With PBE, we obtain for cadmium(II) sulfide in P6₃/mmc (at 3 GPa) (remark: without LO-TO splitting) a highest zone-center phonon frequency of 268 cm-1. When CdS (F-43m) is measured, the highest zone-centre phonon is 246 cm⁻¹ (film, 4.1 nm, 100 K, in situ resonant Raman).

Calculations on hexagonal diamond elemental tin in P6₃/mmc with PET-OMAD-S (machine-learned potential) (remark: without LO-TO splitting) yield a highest zone-center phonon frequency of 181 cm-1. As measured, Sn (β-Sn, I41/amd) has a highest zone-centre phonon of 126.6 cm⁻¹ (Γ5 mode, zero-pressure value of fit to pressure data, Raman spectroscopy).

Calculations on Cd3S2Se in P3m1 (-3% biaxial strain in the (0001) plane, other dimensions held) with PET-MAD-S 1.6+D3(BJ) (machine-learned potential) (remark: without LO-TO splitting) yield a highest zone-center phonon frequency of 321 cm-1.

Calculations on MgLi₂SiO₄ in P3̄m1 with SevenNet-0 (machine-learned potential) (remark: without LO-TO splitting) yield a highest zone-center phonon frequency of 884 cm-1.

With SevenNet-l3i5 (machine-learned potential), we obtain for CuFe₂Se₄ in Fd3̄m (remark: without LO-TO splitting) a highest zone-center phonon frequency of 303 cm-1.

Calculations on Li₂NbBiO₆ in R3̄ (+2.25% biaxial strain in the (0001) plane, other dimensions held) with PBE (remark: without LO-TO splitting) yield a highest zone-center phonon frequency of 689 cm-1.

With PBE, we obtain for InAlSb₂ in R3m (+6.75% shear strain between [11-20] and [0001]) (remark: without LO-TO splitting) a highest zone-center phonon frequency of 297 cm-1.

With MACE-MPA-0 (machine-learned potential), we obtain for In₂GaAlO₆ in Cm (remark: without LO-TO splitting) a highest zone-center phonon frequency of 687 cm-1.